DFT results

compound  space group  system  method  remark  result  lab value
ordered Sn0.25Ge0.75O2  C2/m  +0.5% axial strain in the [001] direction  LDA  doubtful: the cell may not be fully relaxed  cell parameter a 8.867 Å; lattice parameter b 5.911 Å; calculated density 6.532 g/cm^3; mean transverse normal strain -0.174 %  -
Zn2AsBr  P2  -0.8% isotropic strain within the (001) plane  PBE+D3(BJ)  -  mean atomic volume 22.4 Å^3/atom  -
DyNiGe2  Immm  -  PBE  -  heat of formation -0.71 eV per atom  -
BeBa2O3  Cmce  -  MACE-MPA-0 (machine-learned potential)  without LO-TO splitting  ω_max(Γ) 718 cm-1  -
InBN2  P3m1  at the lattice parameters of GaBN2  r2SCAN  without LO-TO splitting  ω_max(Γ) 1412 cm-1  -
TaW2Mo  Pmmm  -  EAM (force field)  -  lowest zone-centre optic mode frequency (negative when imaginary) 119.8 cm-1  -
rock-salt gallium phosphide  -  -  GFN1-xTB (tight binding)  -  mean atomic volume 18.7 Å^3/atom  GaP (F-43m): volume = 20.24 Å³/atom (diffraction)
Mg3Se2Te  P63mc  -  mBJ  -  conduction-band effective mass 0.27 m_e  -
Sn4Ge3C  P-43m  -  SevenNet-0 (machine-learned potential)  -  mean atomic volume 25.9 Å^3/atom  -
ordered Cs0.25K0.75Cl  R-3m  -2.4% strain along the [11-20] axis, no transverse cell relaxation  PBE+D3(BJ)  -  calculated band gap 4.95 eV  -
paraelectric LiNbO3  R-3c  +3% biaxial strain in the (0001) plane, other dimensions held  rev-vdW-DF2  -  calculated band gap 2.24 eV  unstrained LiNbO3 (R3c): optical gap = 3.81 eV (powder, direct allowed Tauc fit, UV-Visible Tauc plot)
hafnium ditelluride  P-3m1  -  PBE+D3(BJ)  doubtful  calculated density 8.406 g/cm^3  -
tungsten  -  -  LDA  -  bulk modulus 345 GPa  bulk modulus = 299 GPa (single crystal, from elastic constants)
Zr2HfSn3O9  Cmmm  -  PBEsol  -  calculated minimum direct band gap 1.645 eV  -
rock-salt sodium iodide  -  -1.2% isotropic strain within the (001) plane  HSE06@PBE  -  calculated minimum direct band gap 4.702 eV  unstrained NaI (Fm-3m): band gap = 5.9 eV (300 K, Tl-activated scintillator)
rock-salt AgF  Fm-3m  -  PBEsol  -  calculated density 7.250 g/cm^3; average nearest-neighbour interatomic distance 2.440 Å; cell parameter a 4.880 Å; average F-site bond length (6 nearest neighbors) 2.440 Å  density = 7.076 g/cm³ (rock salt (B1)), a = 4.922 Å (rock salt, single crystal, 100 K, single-crystal X-ray diffraction)
ordered InGa0.5Al0.5O3  P-6m2  +1% isotropic strain within the (0001) plane  PBE  -  lowest zone-centre optic mode frequency (negative when imaginary) 85.46 cm-1; mean high-frequency relative permittivity 4.333  -
B2 IrAl  Pm-3m  -  rSCAN  doubtful  DOS near EF (about ±0.2 eV) 0.213 states/eV per atom; mean carrier speed at the Fermi energy 4.255 10⁵ m/s  -
ordered Ta0.5Nb0.5WCN  Pmm2  +3% isotropic strain within the (001) plane  PBEsol  -  mean atomic volume 11.0 Å^3/atom  -
MoW2S9  Cmmm  -  PET-OMAD-S (machine-learned potential)  -  mean atomic volume 27.0 Å^3/atom  -
Mn4InFeO7  P63/mmc  -  PBE+U  -  magnetization M 0.00 μB per atom  -
In3GaAs4  R3m  -  rev-vdW-DF2  -  mean atomic volume 28.3 Å^3/atom  -
ordered In0.25Ga0.5Al0.25P  Cm  -  r2SCAN  -  cell parameter a 14.62 Å; lattice parameter b 3.925 Å; lattice constant c 6.797 Å; calculated density 3.892 g/cm^3; average nearest-neighbour interatomic distance 2.383 Å; β (conventional cell) 117.6 degrees  -
Co5VSc2B2  P4/mbm  -  PBE  -  magnetization M 0.00 μB per atom  -
demicheleite-(Cl) (bismuth sulfochloride)  -  -1% isotropic strain within the (001) plane  LDA  -  hole conductivity effective mass (directional harmonic mean) 0.624 m_e  -
CuLiO  Cmme  -  PBEsol  -  heat of formation -1.06 eV per atom  CuLiO (I4/mmm): formation enthalpy = -391.9 kJ/mol (powder, 298 K, oxide melt drop solution calorimetry)
W3SnSe6Te2  -  2D sheet  PBEsol  doubtful  VBM depth below vacuum 4.59 eV  -
W3CP2  R32  -  PBE  -  lowest zone-centre optic mode frequency (negative when imaginary) 121.5 cm-1  -
ordered Cs0.5Rb0.5GeBr3  Pm  -  r2SCAN  -  hole conductivity effective mass (directional harmonic mean) 2.985 m_e  -
Mn3MgLi2O8  R-3m  +1.2% axial strain in the [0001] direction  r2SCAN  -  maximum site-projected spin moment 2.867 μ_B  unstrained Mn3MgLi2O8 (cation-ordered cubic spinel, P4332): ordered moment = 3 μB (powder, for Mn, 1.8 K, SQUID magnetisation isotherm up to 7 T)
ordered Sn0.25Si0.25Ge0.5  I-42d  -  GFN1-xTB (tight binding)  -  mean atomic volume 25.2 Å^3/atom  -
β-mercury sulfide  F-43m  -  LDA  -  mean atomic volume 24.8 Å^3/atom  volume = 25.05 Å³/atom (diffraction)